BaCu2(AsO4)2 (P21/c): theory against experiment

Volume
- calculated, r²SCAN: 13.99 Å³/atom
- measured: 13.88 Å³/atom (diffraction)